With PET-OMat-S (machine-learned potential), we obtain for SmInSe2 [R-3m] a formation energy of -1.3 eV per atom. Calculations on MnNi2Pd2Cu3 [P4mm] (1 + 1 superlattice) with PET-OMat-S (machine-learned potential) yield a formation energy of -0.1 eV per atom. With PBEsol+DMFT, we obtain for the Nb-Cd compound NbCd3 [Pm-3m] a largest lasting moment of a d shell in the paramagnet of 0.244 μB, a largest instantaneous moment of a d shell of 1.880 μB and a mass enhancement of the quasiparticles of 1.211. With GGA-PBEsol, we obtain for Cu3Ag3In2 [R-3m] (2 + 2 superlattice) a formation energy of 0.0 eV per atom. Calculations on the Ru-Co-Cu-Ga compound RuCoCuGa [P4mm] with r²SCAN yield an elastic constant C13 of 168.3 GPa, an elastic constant C33 of 241.6 GPa, an elastic constant C44 of 134.8 GPa, a highest zone-centre vibration of the computed cell of 249.1 cm⁻¹, a largest spin moment on one atom of 1.447 μB and a Poisson's ratio (Hill average) of 0.324. Calculations on Ti4MnCr [Cmme] (2 + 2 superlattice) with GGA-PBEsol yield a formation energy of -0.1 eV per atom. Calculations on the hafnium rhodium arsenide HfRh2As2 [P-3m1] with MVS yield a density of states within about 0.4 eV of the Fermi level of 0.507 states/eV per atom. With r²SCAN, we obtain for the Mo-Ni-Cu-Pd compound MoNi3Cu2Pd2 [Pm] ((2,2) superlattice) a volume of 12 Å³ per atom. Experimentally, Mo3Al (Pm-3n) has a band gap of 0 eV (a metal, no gap). With WC, we obtain for A15 Mo3Al [Pm-3n] a calculated band gap of 0.0 eV. Calculations on the Cr-Mn-In compound Cr2Mn3In [P4/mmm] with optB86b-vdW yield a density of states within about 0.4 eV of the Fermi level of 1.036 states/eV per atom. In experiments on MgO (phase not stated), the band gap is 7.8 eV (bulk value, approximate). Calculations on wurtzite MgO with HSE yield a calculated band gap of 5.2 eV. With HSE, we obtain for the Pt-Mg-Ag compound Pt2Mg3Ag3 [R-3m] ((1,1) superlattice) a formation energy of -0.4 eV per atom. Calculations on Sn2Ge2SSe3 [Pm] ((2,2) superlattice) with r2SCAN+rVV10 yield a mean distance from Ge to its 3 nearest neighbours of 2.553 Å and a mean distance from Sn to its 3 nearest neighbours of 2.718 Å. With MACE-MPA-0 (machine-learned potential), we obtain for Cr4CoNiB4 [Pmmn] (2 + 2 superlattice) a formation energy of -0.4 eV per atom. Calculations on Rb2Al2BiAsH2 [Pm] (1 + 1 superlattice) with HSE yield a density of 4.050 g/cm³, a mean distance to the nearest neighbour of 2.169 Å, a lattice constant a of 7.001 Å, a lattice constant b of 4.280 Å, a lattice constant c of 7.451 Å and a β of the conventional cell of 110.2 °. Calculations on V10PtRh [Pmma] (2 + 2 superlattice) with GGA-PBEsol yield a volume of 13 Å³ per atom.